optB86b-vdW run on CaY (R-3m, no. 166) finished: calculated band gap Eg = 0.00 eV
r²SCAN run on YP5O14 (Pnma, no. 62) finished: phonon mean-free-path at a normalised accumulated thermal conductivity of 0.5 at 300 K (Peierls–Boltzmann equation, r²SCAN) = 13.3 nm, four-phonon contribution to the total scattering rate of heat-carrying phonons at 300 K (BTE, r2SCAN) = 19.0 %
full matrix elements in PBEsol, on HSE06's bands run on Cu2GaBS4 (I-4, no. 82) finished: μn computed using full matrix elements = 180 cm²/(V s)
Meep, on r2SCAN run on Fe5GeB2 (I4/mcm) finished: wire-grid PER at 248 nm = 31.2 dB, wire-grid transmission for the passed polarisation at 248 nm = 44 %
DD-RSH-CAM with spin-orbit coupling run on orthorhombic Sb2S3 finished: calculated band gap Eg = 1.74 eV [expt.: band gap 1.62 eV]
the bands' velocities (r2SCAN, with PBEsol's spin-orbit correction) run on Ta2Nb2C3 (C2/m, no. 12) finished: Drude plasma energy at the r2SCAN level, with any correction for the spin-orbit interaction = 4.20 eV
r²SCAN run on spinel CoCr2O4 (Fd-3m) finished: phonon mean-free-path at a normalised accumulated thermal conductivity of 0.5 at 300 K (Peierls–Boltzmann equation, r²SCAN) = 192.0 nm, four-phonon contribution to the total scattering rate of heat-carrying phonons at 300 K (BTE, r2SCAN) = 4.0 %
HSE run on orthoenstatite-type MgGeO3 finished: calculated band gap Eg = 4.99 eV [expt.: optical gap 5.68 eV (polycrystal, 295 K, diffuse reflectance)]
r2SCAN+rVV10 run on LiGaPo2(103) (I-42d, no. 122) finished: E_surf = 0.46 J m⁻²
r²SCAN run on Fe2Ni5(11-3) (C2/c, no. 15) finished: E_vac − EF = 4.74 eV
r2SCAN, Reuss's bound at 300 K run on Sr3MgSi2O8 (C2/c, no. 15) finished: r2SCAN-calculated K_Reuss at 300 K = 103.3 GPa
perturbation theory (r2SCAN) run on Cd4BeIn2Te8 (I-4m2, no. 119), temperature: 300, bands: hse06, carriers: electrons, doping: 19 finished: high-frequency dielectric constant ε∞ used in the AMSET calculation = 8.1
r2SCAN+rVV10 run on Cd3TeSe2(132) (Fdd2, no. 43) finished: E_surf = 0.43 J m⁻²
r2SCAN with independent particles and HSE06's gap, at 589 nm run on TiGeO4 (Cmmm, no. 65) finished: Δn at 589 nm (for hν < direct Eg) = 0.175, n at 589 nm (for ħω < direct Eg) = 2.26
r²SCAN run on TaIr4Al3 (P4/mmm, no. 123) finished: current spin polarisation (positive for majority spin) = 0.00 %, lowest Drude plasma frequency in any crystal direction = 1.29 eV, maximum plasma frequency over all directions = 5.84 eV, ρλ product = 10.6 10⁻¹⁶ Ω m², minimum ρλ over the transport axes = 7.3 10⁻¹⁶ Ω m², resistivity–mean free path product along the least favorable axis = 135.9 10⁻¹⁶ Ω m²
Boltzmann equation in PBEsol run on Mg2SeS (P-4m2), temperature: 300 finished: average phonon thermal conductivity at 300 K from Boltzmann transport with the PBEsol functional = 14.96 W/m·K, PBEsol Boltzmann-transport lattice thermal conductivity κl along the lowest-κ direction at 300 K = 12.68 W/m·K, lattice thermal conductivity anisotropy κ_max/κ_min at 300 K (PBEsol, BTE) = 1.27, PBEsol-BTE average phonon linewidth normalized by frequency at 300 K = 0.90 %, ratio of off-diagonal to total phonon thermal conductivity at 300 K in a PBEsol BTE calculation = 0.52 %